Simulation summary

Calculations on cleavage on the (100) plane of TiO2 in P42/mnm (rutile-type structure, cut between atomic planes 0.50 Å apart, with O outermost on both sides) with r2SCAN (remark: on a k-mesh that may miss the band edges) yield a calculated bandgap at a rigid opening displacement of 0.15 Å of 2.23 eV, a calculated bandgap at a rigid opening displacement of 0.3 Å of 2.25 eV, a calculated bandgap at a rigid opening displacement of 0.45 Å of 2.27 eV, a calculated bandgap at a rigid opening displacement of 0.51 Å of 2.28 eV, a calculated bandgap at a rigid opening displacement of 0.6 Å of 2.29 eV and a calculated bandgap at a rigid opening displacement of 0.8 Å of 2.31 eV.

With HSE06 on r2SCAN geometries, we obtain for an ordered alloy with yttrium at a site fraction x = 1/8 on the aluminum sublattice of aluminum nitride (AlN) in P6_3mc (wurtzite structure, neutral Al7YN8 cell of symmetry P3m1, in shear on (10-10) along [-12-10], other stresses relaxed) (remark: on a coarse k-mesh that may miss the band edges) a band gap at the r2SCAN peak stress (highest occupied to lowest unoccupied level, zero if the solute adds carriers) of 4.06 eV.

With HSE06 on r2SCAN geometries, we obtain for indium phosphide (InP) in F-43m (in shear on (001) along [100], other stresses relaxed) (remark: on a coarse k-mesh that may miss the band edges) a band gap at the r2SCAN maximum stress of 0.00 eV.

Calculations on the (201) twin boundary in monoclinic HfO2 with r2SCAN (remark: from thin grains and few k-points, so it can be tenths of an eV off; the two grains' band edges are offset, which narrows the gap) yield a calculated Eg of 4.60 eV.

Calculations on cleavage on the (11-20) plane of GaN in P63mc (wurtzite structure, cut between atomic planes 1.59 Å apart, with Ga and N outermost on both sides) with r2SCAN (remark: on a k-mesh that may miss the band edges) yield a calculated bandgap at a rigid opening displacement of 0.15 Å of 2.24 eV, a calculated bandgap at a rigid opening displacement of 0.3 Å of 2.16 eV, a calculated bandgap at a rigid opening displacement of 0.45 Å of 2.08 eV, a calculated bandgap at a rigid opening displacement of 0.49 Å of 2.06 eV, a calculated bandgap at a rigid opening displacement of 0.6 Å of 1.99 eV and a calculated bandgap at a rigid opening displacement of 0.8 Å of 1.86 eV.

Calculations on cleavage fracture on a (111) plane decorated with S_Si substitutional defects in silicon (Si) in Fd-3m (1.95 S per nm² or 1 per 4 primitive cells of the plane, neutral cell, cut between atomic planes 2.36 Å apart, with S in the crystal before cleaving) with r2SCAN (remark: on a k-mesh that may miss the band edges) yield a calculated band gap including any defect levels of 0.82 eV.

With HSE06, we obtain for the (001) twin boundary in monoclinic ZrO2 (remark: from thin grains and few k-points, so it can be tenths of an eV off; may depend on the cell's size) a calculated Eg of 5.51 eV, a highest occupied level relative to the bulk valence band maximum of -0.08 eV and an energy of the lowest empty state relative to the bulk conduction-band edge of 0.18 eV.

Calculations on lithium niobate (LiNbO3) in R3c (LiNbO3-type structure, in hydrostatic tension) with HSE06 on r2SCAN geometries (remark: past the first instability in r2SCAN; on a coarse k-mesh that may miss the band edges) yield a band gap at the r2SCAN maximum stress of 4.87 eV.

Calculations on the (301)[010] symmetrical tilt grain boundary in SnO2 with the rutile structure with HSE06 (remark: from thin grains and few k-points, so it can be tenths of an eV off) yield a calculated Eg of 2.97 eV, a highest occupied level relative to the bulk valence band maximum of -0.05 eV and an energy of the lowest empty state relative to the bulk conduction-band edge of 0.01 eV.

Calculations on silicon nitride (Si3N4) in P6_3/m (β-Si3N4-type structure, in biaxial tension in (11-20), equal strains in the plane, free along its normal) with HSE06 on r2SCAN geometries (remark: past the first instability in r2SCAN; on a coarse k-mesh that may miss the band edges) yield a band gap at the r2SCAN maximum stress of 1.60 eV.

With PBEsol, we obtain for the Σ7 (111) twist grain boundary in rock-salt MgO (remark: from thin grains and few k-points, so it can be tenths of an eV off; the two grains' band edges are offset, which narrows the gap) a calculated Eg of 3.68 eV.

With HSE06 on r2SCAN geometries, we obtain for barium titanate (BaTiO3) in P4mm (tetragonal perovskite structure, in tension along [110], other stresses relaxed) (remark: in r2SCAN the structure is unstable, or nearly so, even before it's strained; on a coarse k-mesh that may miss the band edges) a band gap at the r2SCAN maximum stress of 0.31 eV.

With r2SCAN, we obtain for the (-312) twin boundary in β-Ga2O3 (remark: from thin grains and few k-points, so it can be tenths of an eV off; the two grains' band edges are offset, which narrows the gap; a lower structure may exist) a calculated Eg of 2.56 eV.

With r2SCAN, we obtain for a freestanding 0.68 nm (112) film of niobium arsenide (NbAs) in I4_1md (6 atomic layers, unlike faces with the top one Nb-terminated) (remark: magnetic here, unlike the bulk, perhaps spuriously; functionals differ widely on its moments) a calculated Eg of 0.04 eV. Experiment gives undoped NbAs (I41md) a band gap of 0 eV (metallic, no gap).

Calculations on an ordered alloy with magnesium at a site fraction x = 1/8 on the gallium sublattice of gallium arsenide (GaAs) in F-43m (neutral Ga7MgAs8 cell of symmetry F-43m, in tension along [111], other stresses relaxed) with HSE06 on r2SCAN geometries (remark: on a coarse k-mesh that may miss the band edges) yield a band gap at the r2SCAN peak stress (highest occupied to lowest unoccupied level, zero if the solute adds carriers) of 0.00 eV.

Calculations on germanium (Ge) in Fd-3m (in shear on (111) along [-1-12], other stresses relaxed) with HSE06 on r2SCAN geometries (remark: past the first instability in r2SCAN; on a coarse k-mesh that may miss the band edges) yield a band gap at the r2SCAN maximum stress of 0.00 eV.

With HSE06 on r2SCAN geometries, we obtain for lithium tantalate (LiTaO3) in R3c (LiNbO3-type structure, in uniaxial strain normal to (0001), lateral lattice held) (remark: past the first instability in r2SCAN; on a coarse k-mesh that may miss the band edges) a band gap at the r2SCAN maximum stress of 5.54 eV.

Calculations on free-standing monolayer ZrNCl (β) with G0W0@r2SCAN yield a calculated Eg of 3.54 eV.

Calculations on cadmium telluride (CdTe) in F-43m (in tension along [111], other stresses relaxed) with HSE06 on r2SCAN geometries (remark: on a coarse k-mesh that may miss the band edges) yield a band gap at the r2SCAN maximum stress of 0.82 eV.

With PBEsol + non-self-consistent spin-orbit coupling on rescaled r2SCAN geometries, we obtain for a free-standing 0.42 nm diameter [111] nanowire of PtAl in P213 (8 atoms per repeat, as Al4Pt4) (remark: partly reconstructed from the ideal cut) a calculated Eg of 0.35 eV. As measured, undoped PtAl (P213) has a band gap of 0 eV (a metal, no gap).

Calculations on an isolated [111] nanowire with a diameter of 0.44 nm, made of zirconium nitride (ZrN) in Fm-3m (10 atoms per repeat, as Zr5N5) with RPBE on rescaled r2SCAN geometries yield a calculated Eg of 0.33 eV. In the lab, undoped ZrN (Fm-3m) shows a band gap of 0 eV (a metal, no gap).

With G0W0@r2SCAN, we obtain for free-standing monolayer 1T-SnSe2 a calculated Eg of 2.19 eV.

With HSE06, we obtain for the Σ13 (431)[-111] symmetric tilt grain boundary in diamond-cubic C (remark: from thin grains and few k-points, so it can be tenths of an eV off; the cell has a built-in field) a calculated Eg of 5.36 eV, a highest occupied level relative to the bulk valence band maximum of -0.16 eV and an energy of the lowest empty state relative to the bulk conduction-band edge of -0.16 eV.

Calculations on Al2O3 in R-3c (corundum-type structure, in compression along [10-10], other stresses relaxed) with r2SCAN (remark: on a k-mesh that may miss the band edges; past the first instability in r2SCAN) yield a calculated bandgap under a compressive strain of 20% of 4.47 eV, a calculated bandgap under a compressive strain of 22% of 3.74 eV, a calculated bandgap under a compressive strain of 24% of 2.92 eV, a calculated bandgap under a compressive strain of 25% of 2.47 eV and a calculated bandgap under a compressive strain of 25.5% of 2.18 eV.